{"formula": "GaAlBAs3", "sg": "Imm2", "xc": "PBEsol+D3(BJ)-ATM", "lowest optical phonon at the zone centre (negative if imaginary) [cm⁻¹]": 72.00}
{"formula": "ZrNbCN", "sg": "P4/mmm", "xc": "BEEF-vdW", "lowest optical phonon at the zone centre (negative if imaginary) [cm⁻¹]": 189.4}
{"formula": "ScAlN2", "sg": "P4/mmm", "case": "+1.6% biaxial strain in the (001) plane", "xc": "PET-MAD-S 1.6 (machine-learned potential)", "energy relative to the unstrained cell [meV/atom]": 6.850, "mean in-plane stress, positive in tension [GPa]": 6.602}
{"formula": "Ag2InSn3", "sg": "Fmm2", "xc": "r2SCAN-L", "density of states within about 0.4 eV of the Fermi level [states/eV per atom]": 0.415}
{"formula": "NbPd2Pt", "sg": "P4/mmm", "xc": "hybrid DFT (HSE06)", "elastic Debye temperature [K]": 314.1}
{"formula": "CoPt7", "sg": "I4/mmm", "xc": "DFT (r2SCAN)", "volume [Å³ per atom]": 15}
{"formula": "LaPd4Ag2", "sg": "I4/mmm", "xc": "vdW-DF-C09", "volume [Å³ per atom]": 18}
{"formula": "PtB", "sg": "C2/m", "xc": "DFT (r2SCAN)", "lattice constant a [Å]": 5.333, "lattice constant b [Å]": 3.082, "lattice constant c [Å]": 5.941, "density [g/cm³]": 14.68, "mean distance to the nearest neighbour [Å]": 2.076, "mean distance from Pt to its 4 nearest neighbours [Å]": 2.127, "experimental value": "PtB (hexagonal, P63/mmc): density 17.25 g/cm³ (theoretical density from lattice)"}
{"formula": "ScAg5", "sg": "P4/mmm", "xc": "MACE-MPA-0 (machine-learned potential)", "formation energy [eV per atom]": -0.1}
{"formula": "ZrZnAl2", "sg": "P4/mmm", "xc": "LDA (VWN)", "density of states within about 0.2 eV of the Fermi level [states/eV per atom]": 0.253}
{"formula": "Ta2S5", "sg": "Cmmm", "xc": "SCAN+rVV10", "formation energy [eV per atom]": -0.7}
{"formula": "HfAuGa", "sg": "F-43m", "case": "+3% biaxial strain in the (001) plane", "xc": "DFT (r2SCAN)", "density [g/cm³]": 12.02, "mean distance to the nearest neighbour [Å]": 2.716, "shortest distance from Hf to its first shell of neighbours [Å]": 2.716, "longest distance from Hf to its first shell of neighbours [Å]": 2.716, "strain normal to the (001) plane [%]": -3.257}
{"formula": "Sr4Rh4PbSi3", "sg": "I4mm", "xc": "DFT (PBEsol)", "volume [Å³ per atom]": 24}
{"formula": "Mg4SnZnO6", "sg": "P-3m1", "xc": "hybrid DFT (HSE06)", "onset of strong absorption (10 per μm) [eV]": 1.442, "reflectance at 589 nm [%]": 19.64, "refractive index at 589 nm": 1.458, "extinction coefficient at 589 nm": 1.102, "refractive index at 193 nm": 1.994, "extinction coefficient at 193 nm": 0.574}
{"formula": "ScAuAg", "sg": "I4mm", "xc": "HISS", "density of states within about 0.2 eV of the Fermi level [states/eV per atom]": 0.280, "mean Fermi velocity [10⁵ m/s]": 6.825}
{"formula": "TiP4", "sg": "C2/m", "case": "on the lattice of VP4", "xc": "DFT (r2SCAN)", "electron-phonon coupling constant λ": 0.379, "electrons' mean free path at 300 K [nm]": 8.950}
{"formula": "Cs4CuBr3", "sg": "Cmmm", "xc": "BLYP+SOC", "bulk modulus [GPa]": 8}
{"formula": "Tl2MnSnSe4", "sg": "I-42m", "case": "on the lattice of Tl2MnSnTe4", "xc": "DFT (r2SCAN)", "mean distance to the nearest neighbour [Å]": 2.833, "mean distance from the Se site to its 2 nearest neighbours [Å]": 2.615}
{"formula": "MgZrN2", "sg": "R-3m", "xc": "sX-LDA", "calculated band gap [eV]": 1.8}
{"formula": "NbSi4C5", "sg": "I-4", "xc": "DFT (PBEsol)", "bulk modulus [GPa]": 208}
{"formula": "Ba3P2O2Se6", "sg": "P-3m1", "case": "+1.5% biaxial strain in the (0001) plane, other dimensions held", "xc": "DFT (r2SCAN)", "lowest optical phonon at the zone centre (negative if imaginary) [cm⁻¹]": -35.18, "mean electronic relative permittivity": 4.485, "long-wavelength refractive index (mean over directions)": 2.118}
{"formula": "Cu2TeCl6", "sg": "R-3", "xc": "r2SCAN+D4", "formation energy [eV per atom]": -0.7}
{"formula": "CsBrF2", "sg": "Pnnm", "case": "at 2 GPa", "xc": "hybrid DFT (HSE06)", "calculated band gap [eV]": 5.2}
{"formula": "PtS", "sg": "P42/m", "case": "-1.5% uniaxial strain along [110]", "xc": "GFN1-xTB (tight binding)", "lowest optical phonon at the zone centre (negative if imaginary) [cm⁻¹]": 59.40}
{"formula": "FeB", "sg": "P-6m2", "case": "+0.75% biaxial strain in the (11-20) plane", "xc": "SCAN", "volume [Å³ per atom]": 8, "experimental value": "unstrained FeB (Pnma): volume 8.23 Å³/atom (300 K, diffraction)"}
{"formula": "Ta2WNbP4", "sg": "P-6m2", "xc": "DFT (r2SCAN)", "resistivity from phonons at 300 K (in the basal plane) [μΩ cm]": 26.30, "resistivity from phonons at 300 K (along c) [μΩ cm]": 22.51, "electron-phonon coupling constant λ": 0.223, "electrons' mean free path at 300 K [nm]": 11.15}
{"formula": "Sr2FeO2F2", "sg": "I4/mmm", "xc": "PBEsol+SOC", "magnetic moment [μB per atom]": 0.5}
{"formula": "ScYAlN3", "sg": "P-3m1", "xc": "DFT (PBEsol)", "bulk modulus [GPa]": 203}
{"formula": "Ti3In2", "sg": "R-3m", "xc": "DFT (PBEsol)", "density of states within about 0.2 eV of the Fermi level [states/eV per atom]": 0.978, "spin polarisation near the Fermi level [%]": -28.16, "shear modulus (Hill average) [GPa]": 38.02, "Young's modulus (Hill average) [GPa]": 102.2, "elastic constant C11 [GPa]": 194.1, "elastic constant C12 [GPa]": 92.36}
{"formula": "HfSiP2", "sg": "Pm", "xc": "PET-OMAD-S (machine-learned potential)", "formation energy [eV per atom]": -0.8}
{"formula": "W3ZrTi2N6", "sg": "P4/mmm", "xc": "hybrid DFT (HSE06)", "density of states within about 0.4 eV of the Fermi level [states/eV per atom]": 0.412}
{"formula": "ClBr", "sg": "P21/c", "xc": "r2SCAN+D3(BJ)", "density [g/cm³]": 3.111, "mean distance to the nearest neighbour [Å]": 2.179, "lattice constant a [Å]": 8.471, "lattice constant b [Å]": 3.930, "lattice constant c [Å]": 7.398, "β of the conventional cell [°]": 90.28}